Calculated properties

| Formula | Space group | System | Functional | Remark | Result | observed |
|---|---|---|---|---|---|---|
| hexagonal CuZnIn2 | P63/mmc | - | DFT-PBEsol | - | average volume per atom 19 Å³/atom | - |
| orthorhombic Sc2HfN | Immm | ε_biax = +2.4% in the (001) plane | DFT-PBEsol | - | electronic DOS in a window of about ±0.2 eV centered on the Fermi energy 0.860 states/eV per atom; mean carrier speed at the Fermi energy 2.666 10⁵ m/s; total energy per atom referenced to zero strain 17.07 meV per atom; average of the two in-plane principal stresses (tension taken as positive) 6.167 GPa | - |
| monoclinic ordered GaP0.5As0.5 | C2/m | - | DFT-r2SCAN | - | average volume per atom 22 Å³/atom | - |
| Cr2FeAl | Pmmm | +2.4% biaxial strain in the (001) plane, other dimensions held | DFT-PBEsol | doubtful | magnetic moment per atom 0.2 Bohr magnetons per atom | - |
| trigonal Bi2STeI2 | P3m1 | - | optPBE-vdW | - | wavenumber of the lowest-lying optical phonon at the Brillouin zone centre (negative if imaginary) 14.63 cm^-1 | - |
| cubic MgAuIn | F-43m | - | DFT-PBEsol | - | Debye temperature from elastic wave velocities 192.2 K | - |
| cubic BaSrAgBi | F-43m | - | DFT-PBEsol | - | wavenumber of the lowest-lying optical phonon at the Brillouin zone centre (negative if imaginary) 52.68 cm^-1 | - |
| tetragonal Ba2ScTaO6 | I4/mmm | in the unit cell of Ba2YTaO6 | SCAN+rVV10 | - | calculated smallest direct gap 3.419 eV | unstrained Ba2ScTaO6 (Fm-3m): band gap 4.66 eV (powder, diffuse reflectance) |
| monoclinic NaScSTe | Cc | - | DFT-PBEsol | doubtful: it relaxed to a cell whose proportions differ from the given one's by over 8%; without LO-TO splitting | highest optical phonon frequency at Γ 313 cm^-1 | - |
| hexagonal TiZn3 | P63/mmc | - | DFT-PBEsol | - | electronic DOS in a window of about ±0.2 eV centered on the Fermi energy 0.496 states/eV per atom | - |
| HfAg5 | P4/mmm | +2% biaxial strain in the (001) plane, other dimensions held | r²SCAN+SOC | - | electronic DOS in a window of about ±0.2 eV centered on the Fermi energy 0.566 states/eV per atom; total energy per atom referenced to zero strain 9.392 meV per atom; average of the two in-plane principal stresses (tension taken as positive) 3.853 GPa | - |
| zinc-blende GaSb | F-43m | at 1.5 GPa | PET-OMat-S (machine-learned potential) | - | isotropic average of the lattice thermal conductivity tensor at 300 K 25.26 W m-1 K-1; isotopically pure lattice thermal conductivity κ_pure at 300 K, averaged over x, y and z 25.93 W m-1 K-1 | GaSb (cubic, F-43m) at ambient pressure: thermal conductivity 0.33 W/(cm K) (300 K) |
| Cu6SnWSe8 | F-43m | - | DFT-PBEsol | - | bulk modulus K 55 GPa | - |
| rhombohedral As2SSe2 | R-3m | - | N12 | doubtful: it includes the strain energy of another functional's geometry | enthalpy of formation -0.1 eV/atom | - |
| rhombohedral HfSe2 | R-3m | - | HISS | - | calculated smallest direct gap 2.642 eV | HfSe2 (1T, P-3m1): smallest direct gap 2.02 eV (reflectivity) |
| rhombohedral AgTaO3 | R-3 | - | DFT-PBEsol | - | enthalpy of formation -2.0 eV/atom | - |
| tetragonal CdSnS2 | P4/mmm | - | DFT-HSE06 | - | electronic DOS in a window of about ±0.2 eV centered on the Fermi energy 0.128 states/eV per atom | - |
| trigonal TiSi2C3 | P3m1 | at 10 GPa | DFT-r2SCAN | - | average volume per atom 11 Å³/atom | - |
| triclinic CuV2O6 | P-1 | - | DFT-HSE06 | - | max. atomic spin moment ms 0.769 μB | ordered moment 0.7 μB (triclinic, for Cu, 0 K, powder neutron diffraction with NMR extrapolation) |
| hexagonal SrPt3Ga2 | P6/mmm | - | rev-vdW-DF2 | - | wavenumber of the lowest-lying optical phonon at the Brillouin zone centre (negative if imaginary) 46.18 cm^-1 | - |
| B6Sb5P | P31m | +1.5% shear strain between [11-20] and [0001] | DFT-PBEsol | - | wavenumber of the lowest-lying optical phonon at the Brillouin zone centre (negative if imaginary) 97.61 cm^-1 | - |
| NaLiZnGeSe4 | Pc | - | DFT-PBEsol | - | wavenumber of the lowest-lying optical phonon at the Brillouin zone centre (negative if imaginary) 34.20 cm^-1; one-third of the trace of the high-frequency dielectric tensor 5.772; mean long-wavelength refractive index 2.402 | - |
| Ti3Se2 | I4/mmm | - | rVV10 | - | average volume per atom 19 Å³/atom | - |
| cubic MoNiAl2 | Fm-3m | - | BEEF-vdW | without LO-TO splitting | highest optical phonon frequency at Γ 318 cm^-1 | - |